PBEsol run on monoclinic Co4HfZrSi4 [C2/m, #12] finished: volume = 13.1 Å³ per atom
HSE06@PBE run on tetragonal LiH2N finished: calculated widest gap near the Fermi level = 4.847 eV, calculated gap between filled and empty levels = 4.847 eV
SevenNet-l3i5 (machine-learned potential) run on trigonal Co2AlPb2 [P-3m1, #164] finished: lowest optical phonon at the zone centre (negative if imaginary) = 60.84 cm⁻¹
PBE+D3(BJ) run on monoclinic TiBr3Cl [P2, #3] finished: energy of mixing from TiCl4 and TiBr4 in the P2/c structure = 1.891 meV/atom
PBE run on rhombohedral HfZr3C3N [R3m, #160] finished: density of states within about 0.4 eV of the Fermi level = 0.162 states/eV per atom
r²SCAN run on monoclinic PtNi7 [C2/m, #12], palladium at the nickel position (PdNi) (site 4 of 4), with 3.57% palladium finished: density of states within about 0.4 eV of the Fermi level = 1.095 states/eV per atom, spin polarisation near the Fermi level = -72.17 %, net spin moment of the cell = 21.88 μB, largest spin moment on one atom = 0.889 μB
LDA run on orthorhombic Ga2S2Se [Imm2, #44], (100) surface, thickness t = 3.7 Å finished: electron affinity = 3.75 eV
PBE run on rhombohedral NiAl4 [R-3m, #166], (10-11) surface, thickness t = 4.9 Å finished: surface energy = 1.09 J/m²
HSE06@PBE run on Cd2TeS [P-4m2] finished: calculated band gap = 1.27 eV
LDA run on monoclinic ordered W0.5Mo0.5O3 [Pm, #6], sheet, 1-layer (remark: doubtful) finished: electron affinity = 7.34 eV
r²SCAN run on orthorhombic Fe3Pt4Ni5 [Pmmm, #47] finished: formation energy = -0.26 eV per atom
PBE run on zinc-blende GaSb, (110) surface, thickness t = 13.2 Å finished: calculated band gap = 0.42 eV [experiment: bulk GaSb (zincblende, F-43m): band gap 0.81 eV (4 K)]
PBE+D3(BJ) run on B2 AuMg [Pm-3m], (110) surface, 9.2 Å film (remark: doubtful: it includes the strain energy of another functional's geometry) finished: surface energy = 1.36 J/m²
GFN1-xTB (tight binding) run on tetragonal ordered Al0.5Ga0.5As [P4/mmm, #123] finished: bulk modulus = 78 GPa
PET-OMat-S (machine-learned potential) run on monoclinic IrCoGeSi [P2_1, #4] finished: volume = 13.3 Å³ per atom
PBEsol run on rhombohedral ordered Ge0.125Si0.875 [R3, #146], gallium at the germanium position (GaGe), 1 in every 4 substituted finished: substitution energy = 0.18 eV